Computed values

With r2SCAN+U, we obtain for BaTa2V2O11 (space group R-3m) a calculated E$_g$^dir of 3.10 eV. When it is measured, the band gap is 2.36 eV (powder, UV-vis diffuse reflectance).
Calculations on Rb2SiCl6 (space group Fm-3m) with hybrid DFT (HSE06) yield a calculated E$_g$^dir of 4.43 eV.
With DFT (r2SCAN), we obtain for WFe$_2$ (space group I4/mmm, tetragonal) a rigidity modulus of 100 GPa and a Young's modulus of 262 GPa.
With r2SCAN+rVV10, we obtain for C$_6$ON$_2$S$_4$F (space group Cmc2$_1$, orthorhombic) a calculated electronic band gap of 0.00 eV.
With DFT (r2SCAN), we obtain for the (001) facet of CaFe2O4-type NaTi$_2$O$_4$ a γ$_{surf}$ of 0.84 J/m².
With DFT (r2SCAN), we obtain for CeB$_2$C (space group R$\bar{3}$m, rhombohedral) a theoretical density of 6.06 g/cm3, an E$_{hull}$ (compound itself excluded from the hull) of -29 meV atom⁻¹, a cohesive energy of 6.59 eV atom⁻¹ and a N(E$_F$) of 0.54 per eV per atom.
With DFT (r2SCAN), we obtain for Li$_2$CaSiO$_4$ (space group I$\bar{4}$2m, tetragonal) a volume of 10.2 Å^3/atom. As measured, Li2CaSiO4 (I-42m) has a volume of 10.33 Å³/atom (diffraction).
With r2SCAN+DMFT at 600 K with a fixed double counting, we obtain for D019 Mn$_3$Ga (double counting: fixed, kelvin: 600) a DMFT magnetic-ion character of the band-edge states (lesser of the two edge values, 0 if there is no gap or a broad band defines it) of 0.00 %.